{"formula": "AgGeSb2", "sg": "P63/mmc", "xc": "r²SCAN+rVV10", "ρ_calc [g cm⁻³]": 7.44, "formation energy ΔEcp relative to the most competing phases [meV per atom]": 225, "cohesive energy [eV/atom]": 2.98, "N(EF) [per eV per atom]": 0.45}
{"formula": "CaPd2SeO6", "sg": "P21/c", "xc": "r2SCAN", "ρ_calc [g cm⁻³]": 5.22, "formation energy ΔEcp relative to the most competing phases [meV per atom]": 65, "cohesive energy [eV/atom]": 4.24, "N(EF) [per eV per atom]": 0.12}
{"formula": "Ni2ZrO4", "sg": "P-4m2", "xc": "r²SCAN+U", "ρ_calc [g cm⁻³]": 5.68, "formation energy ΔEcp relative to the most competing phases [meV per atom]": 57}
{"formula": "InNbRuS5", "sg": "R3m", "xc": "r²SCAN+rVV10", "ρ_calc [g cm⁻³]": 4.92, "formation energy ΔEcp relative to the most competing phases [meV per atom]": 262, "cohesive energy [eV/atom]": 4.63, "N(EF) [per eV per atom]": 0.44}
{"formula": "Bi2MgHfO8", "sg": "Imm2", "xc": "r²SCAN+rVV10", "ρ_calc [g cm⁻³]": 8.18, "formation energy ΔEcp relative to the most competing phases [meV per atom]": 63, "cohesive energy [eV/atom]": 5.04}
{"formula": "MgB2C6", "sg": "P21/c", "xc": "r2SCAN", "ρ_calc [g cm⁻³]": 2.27, "formation energy ΔEcp relative to the most competing phases [meV per atom]": 58, "cohesive energy [eV/atom]": 6.71}
{"formula": "zinc-blende GaP", "sg": "F-43m", "xc": "r2SCAN", "ρ_calc [g cm⁻³]": 4.13, "formation energy ΔEcp relative to the most competing phases [meV per atom]": -459, "cohesive energy [eV/atom]": 3.64, "measured": "density = 4.14 g/cm³ (zincblende, 300 K), cohesive energy = 3.61 eV per atom (with the zero-point energy taken out)"}
{"formula": "MgRu5", "sg": "C2/m", "xc": "r2SCAN", "ρ_calc [g cm⁻³]": 10.00, "formation energy ΔEcp relative to the most competing phases [meV per atom]": 76, "cohesive energy [eV/atom]": 5.49, "N(EF) [per eV per atom]": 0.74}
{"formula": "ZnInHfN3", "sg": "Pm", "xc": "r2SCAN", "ρ_calc [g cm⁻³]": 8.30, "N(EF) [per eV per atom]": 0.015}
{"formula": "Li6O2(O2)", "sg": "P3112", "xc": "r2SCAN", "ρ_calc [g cm⁻³]": 1.94, "formation energy ΔEcp relative to the most competing phases [meV per atom]": 92, "cohesive energy [eV/atom]": 3.79}
{"formula": "YBiSnO6", "sg": "P21/c", "xc": "r²SCAN+rVV10", "ρ_calc [g cm⁻³]": 7.37, "formation energy ΔEcp relative to the most competing phases [meV per atom]": 50, "cohesive energy [eV/atom]": 5.18}
{"formula": "Ni3Bi2S2", "sg": "P1", "xc": "r²SCAN+rVV10", "ρ_calc [g cm⁻³]": 8.40, "cohesive energy [eV/atom]": 3.87, "N(EF) [per eV per atom]": 0.443, "measured": "Ni3Bi2S2 (parkerite, Pmc21): density = 8.4 g/cm³"}
{"formula": "Ti3Cu3Sb4", "sg": "P63/mmc", "xc": "r²SCAN+rVV10", "ρ_calc [g cm⁻³]": 7.09, "formation energy ΔEcp relative to the most competing phases [meV per atom]": 157, "cohesive energy [eV/atom]": 4.04, "N(EF) [per eV per atom]": 0.58}
{"formula": "ZrSe2S", "sg": "Pnma", "xc": "r²SCAN+rVV10", "ρ_calc [g cm⁻³]": 5.13, "formation energy ΔEcp relative to the most competing phases [meV per atom]": -14, "cohesive energy [eV/atom]": 4.95}
{"formula": "V2RuGe6", "sg": "C222", "xc": "r2SCAN", "ρ_calc [g cm⁻³]": 8.17, "formation energy ΔEcp relative to the most competing phases [meV per atom]": 162, "cohesive energy [eV/atom]": 4.40, "N(EF) [per eV per atom]": 0.06}
{"formula": "La2Ni2Te5", "sg": "C2", "xc": "r²SCAN+rVV10", "ρ_calc [g cm⁻³]": 6.90, "formation energy ΔEcp relative to the most competing phases [meV per atom]": 141, "cohesive energy [eV/atom]": 4.42, "N(EF) [per eV per atom]": 0.46}
{"formula": "ZnAlGeN3", "sg": "P61", "xc": "r2SCAN", "ρ_calc [g cm⁻³]": 5.19, "formation energy ΔEcp relative to the most competing phases [meV per atom]": 20, "cohesive energy [eV/atom]": 4.63}
{"formula": "NbFe4Si2", "sg": "P42/mnm", "xc": "r2SCAN", "ρ_calc [g cm⁻³]": 6.94, "formation energy ΔEcp relative to the most competing phases [meV per atom]": 120, "cohesive energy [eV/atom]": 5.16, "N(EF) [per eV per atom]": 0.72}
{"formula": "BrF5", "sg": "P-1", "xc": "r²SCAN+rVV10", "ρ_calc [g cm⁻³]": 3.49, "formation energy ΔEcp relative to the most competing phases [meV per atom]": -116, "cohesive energy [eV/atom]": 2.02, "measured": "BrF5 (solid): density = 3.09 g/cm³ (212 K, solid at melting point)"}
{"formula": "SiCl4", "sg": "Pbcn", "xc": "r2SCAN", "ρ_calc [g cm⁻³]": 1.82, "formation energy ΔEcp relative to the most competing phases [meV per atom]": -355, "cohesive energy [eV/atom]": 3.41, "measured": "SiCl4 (phase not stated): density = 1.9 g/cm³ (176 K)"}
{"formula": "Li2Fe2Ru2O9", "sg": "P-3c1", "xc": "r2SCAN", "ρ_calc [g cm⁻³]": 5.28, "formation energy ΔEcp relative to the most competing phases [meV per atom]": 20, "cohesive energy [eV/atom]": 4.91}
{"formula": "AlCrO4F", "sg": "Cmc21", "xc": "r²SCAN+rVV10", "ρ_calc [g cm⁻³]": 2.92, "formation energy ΔEcp relative to the most competing phases [meV per atom]": -24, "cohesive energy [eV/atom]": 5.37}
{"formula": "Rb2CuVO4", "sg": "C2/c", "xc": "r2SCAN", "ρ_calc [g cm⁻³]": 3.65, "formation energy ΔEcp relative to the most competing phases [meV per atom]": 83, "cohesive energy [eV/atom]": 4.69}
{"formula": "NbCoGe", "sg": "P4/nmm", "xc": "PBEsol", "ρ_calc [g cm⁻³]": 8.93, "formation energy ΔEcp relative to the most competing phases [meV per atom]": 77, "N(EF) [per eV per atom]": 0.43}
{"formula": "BaLaCoRuO6", "sg": "P21", "xc": "r²SCAN+U", "ρ_calc [g cm⁻³]": 6.95, "formation energy ΔEcp relative to the most competing phases [meV per atom]": -8}
{"formula": "PdGa2Se4", "sg": "Pnnm", "xc": "r²SCAN+rVV10", "ρ_calc [g cm⁻³]": 5.49, "formation energy ΔEcp relative to the most competing phases [meV per atom]": -3, "cohesive energy [eV/atom]": 3.65}
{"formula": "TiIn2Ge", "sg": "P21/c", "xc": "r2SCAN", "ρ_calc [g cm⁻³]": 6.64, "cohesive energy [eV/atom]": 3.62, "N(EF) [per eV per atom]": 0.44}
{"formula": "BeSnBi2", "sg": "I-42d", "xc": "r²SCAN+rVV10", "ρ_calc [g cm⁻³]": 7.45, "formation energy ΔEcp relative to the most competing phases [meV per atom]": 169, "cohesive energy [eV/atom]": 2.94, "N(EF) [per eV per atom]": 0.01}
{"formula": "InMoO", "sg": "P2/m", "xc": "r2SCAN", "ρ_calc [g cm⁻³]": 7.49, "formation energy ΔEcp relative to the most competing phases [meV per atom]": 83, "cohesive energy [eV/atom]": 4.62, "N(EF) [per eV per atom]": 0.36}
{"formula": "rhombohedral LaAlO3", "sg": "R-3c", "xc": "r2SCAN", "ρ_calc [g cm⁻³]": 6.51, "formation energy ΔEcp relative to the most competing phases [meV per atom]": -69, "cohesive energy [eV/atom]": 6.83, "measured": "density = 6.532 g/cm³ (perovskite, from unit-cell volume)"}
{"formula": "VNiB", "sg": "F-43m", "xc": "r2SCAN", "ρ_calc [g cm⁻³]": 6.39, "formation energy ΔEcp relative to the most competing phases [meV per atom]": 428, "cohesive energy [eV/atom]": 5.36, "N(EF) [per eV per atom]": 0.96}
{"formula": "Li(CF4)2(PF6)", "sg": "R3", "xc": "r²SCAN+rVV10", "ρ_calc [g cm⁻³]": 2.51, "formation energy ΔEcp relative to the most competing phases [meV per atom]": 40, "cohesive energy [eV/atom]": 4.26}